{"compound": "Cd3SnTe4", "space_group": "I-42m", "method": "HSE06", "computed energy gap [eV]": 1.23}
{"compound": "Ge5Si", "space_group": "P3m1", "method": "r²SCAN+rVV10", "computed energy gap [eV]": 0.63}
{"compound": "wurtzite boron nitride", "system": "-3% uniaxial strain along [11-20]", "method": "DD-r²SCANH", "computed energy gap [eV]": 7.10, "measured": "unstrained BN (phase not stated): band gap 5.9 eV (298 K)"}
{"compound": "GaAl2PAs2", "space_group": "Imm2", "method": "MN12-SX", "computed energy gap [eV]": 2.17}
{"compound": "GaAlSe3", "space_group": "R3c", "system": "on the lattice of GaAlS3", "method": "revM06", "computed energy gap [eV]": 3.23}
{"compound": "CuAlSTe", "space_group": "I212121", "method": "OFR2", "computed energy gap [eV]": 0.92}
{"compound": "MgZn2O3", "space_group": "I4/mmm", "system": "at 1.5 GPa", "method": "PBEsol", "computed energy gap [eV]": 1.53, "measured": "MgZn2O3 (alloy, P63mc): band gap 3.99 eV (film, optical transmission)"}
{"compound": "Nb6WAl", "space_group": "Cmmm", "method": "PBEsol", "computed energy gap [eV]": 0.00}
{"compound": "WPd3", "space_group": "I4/mmm", "system": "+1% uniaxial strain along [110]", "method": "HSE06", "computed energy gap [eV]": 0.00}
{"compound": "wurtzite beryllia", "method": "HISS", "computed energy gap [eV]": 11.00, "measured": "band gap 10.6 eV"}
{"compound": "zinc-blende SiGe", "space_group": "F-43m", "system": "at 6 GPa", "method": "PBEsol", "computed energy gap [eV]": 0.35, "measured": "Si0.5Ge0.5 (alloy, amorphous): optical gap 1.45 eV (film, hydrogenated a-Si,Ge:H, about 50 at.% Ge, glow discharge, Tauc plot)"}
{"compound": "Sr2NbO4", "space_group": "I4/mmm", "method": "HSE06", "computed energy gap [eV]": 0.00}
{"compound": "ScBiSe2Cl2", "space_group": "Cm", "method": "mBEEF", "computed energy gap [eV]": 2.30}
{"compound": "CsKH4N2", "space_group": "Pm", "method": "HSE06", "computed energy gap [eV]": 3.19}
{"compound": "Ba2Sr2P2O", "space_group": "I4/mmm", "method": "PBE0", "computed energy gap [eV]": 1.92}
{"compound": "MnNi", "space_group": "P4/mmm", "system": "on the lattice of MnCu", "method": "HSE06", "computed energy gap [eV]": 0.00, "measured": "unstrained MnNi (L1_0, P4/mmm): band gap 0 eV (a metal, no gap)"}